Calculated properties

According to r²SCAN+rVV10, CuKTe$_{3}$Zr [Cmcm, no. 63] has a net magnetization of 0.00 Bohr magnetons per atom. At the r2SCAN level, Ca$_{3}$Ge$_{4}$Rb [Pmmn, no. 59] shows a net magnetization of 0.00 Bohr magnetons per atom. According to HSE06, Ni$_{5}$O$_{15}$Sb$_{4}$ [P-3, no. 147] has a net magnetization of 0.00 Bohr magnetons per atom. At the r2SCAN level, GdO$_{24}$Sc$_{14}$Ti [P1, no. 1] (remark: the magnetic order is undecided) shows a net magnetization of 0.15 Bohr magnetons per atom. At the r2SCAN level, Sr3Ga3Ge2TaO14 [P321] shows a net magnetization of 0.00 Bohr magnetons per atom. According to r2SCAN, BaTiN2 [P3121] has a net magnetization of 0.00 Bohr magnetons per atom. At the r2SCAN level, HoAl3 [R-3m] (remark: 4f moments left out) shows a net magnetization of 0.00 Bohr magnetons per atom. According to r2SCAN, GaNb$_{3}$O$_{6}$ [P6$_{3}$22, no. 182] has a net magnetization of 0.00 Bohr magnetons per atom. At the HSE06 level, BaClF$_{4}$H$_{6}$N$_{3}$Zn$_{3}$ [P1, no. 1] shows a net magnetization of 0.00 Bohr magnetons per atom. According to vdW-DF-cx, As$_{3}$Ba$_{5}$Cu [P6$_{3}$/mcm, no. 193] has a net magnetization of 0.00 Bohr magnetons per atom. According to r2SCAN, Cr$_{2}$O$_{6}$Pt [P4$_{2}$/mnm, no. 136] has a net magnetization of 0.44 Bohr magnetons per atom. According to r2SCAN, Y4Sb3O [I-42d] (remark: the magnetic order is undecided) has a net magnetization of 0.11 Bohr magnetons per atom. According to r²SCANh, IrO$_{40}$SbSn$_{14}$Ti$_{4}$ [P-1, no. 2] has a net magnetization of 0.00 Bohr magnetons per atom. At the r2SCAN level, B$_{3}$Nb$_{2}$Pb [Cmmm, no. 65] shows a net magnetization of 0.00 Bohr magnetons per atom. As measured, Fe4MnSi3 (alloy, P63/mcm) has a saturation moment per atom of 0.9523 μB (20 K, vibrating-sample magnetometry). According to r2SCAN, Fe$_{4}$MnSi$_{3}$ [Im-3m, no. 229] has a net magnetization of 0.38 Bohr magnetons per atom. At the r2SCAN level, CoNi$_{2}$ [Cmcm, no. 63] shows a net magnetization of 1.12 Bohr magnetons per atom. At the r2SCAN level, Ba$_{4}$OSb$_{2}$ [P4/nmm, no. 129] shows a net magnetization of 0.00 Bohr magnetons per atom. According to r2SCAN, Ni$_{2}$SnY$_{2}$ [Immm, no. 71] has a net magnetization of 0.00 Bohr magnetons per atom. According to r2SCAN, CN$_{3}$Zr$_{4}$ [Pm-3m, no. 221] has a net magnetization of 0.00 Bohr magnetons per atom. According to r²SCAN+rVV10, BNNiSr [P4/nmm, no. 129] has a net magnetization of 0.00 Bohr magnetons per atom. According to HSE06, HLi$_{53}$N$_{18}$ [P3m1, no. 156] has a net magnetization of 0.00 Bohr magnetons per atom. At the r2SCAN level, CNTi$_{2}$ [P4/nmm, no. 129] shows a net magnetization of 0.00 Bohr magnetons per atom. At the r2SCAN level, BaNb$_{2}$O$_{5}$ [Cmmm, no. 65] shows a net magnetization of 0.00 Bohr magnetons per atom. According to r²SCAN+U, GeMnO$_{12}$Ti$_{4}$ [Cmmm, no. 65] has a net magnetization of 0.00 Bohr magnetons per atom. At the r²SCAN+U level, O$_{6}$PdV$_{2}$ [P-1, no. 2] shows a net magnetization of 0.00 Bohr magnetons per atom. According to r2SCAN, Gd$_{8}$O$_{27}$Si$_{8}$ [P1, no. 1] (remark: the magnetic order is undecided) has a net magnetization of 0.00 Bohr magnetons per atom. At the r2SCAN level, ordered Ta$_{0.25}$Nb$_{1.75}$O$_{5}$ [Immm, no. 71] shows a net magnetization of 0.00 Bohr magnetons per atom. At the r2SCAN level, GaMn [R-3m, no. 166] shows a net magnetization of 0.00 Bohr magnetons per atom. At the r2SCAN level, BiInSn$_{6}$Te$_{8}$ [R3m, no. 160] shows a net magnetization of 0.00 Bohr magnetons per atom. According to r²SCAN+rVV10, CuRbSe [Pnma, no. 62] has a net magnetization of 0.00 Bohr magnetons per atom. According to HSE06, Bi$_{3}$O$_{8}$Sb [P-1, no. 2] has a net magnetization of 0.00 Bohr magnetons per atom. According to r2SCAN, N$_{8}$Sc$_{4}$WZr$_{3}$ [R-3m, no. 166] has a net magnetization of 0.00 Bohr magnetons per atom.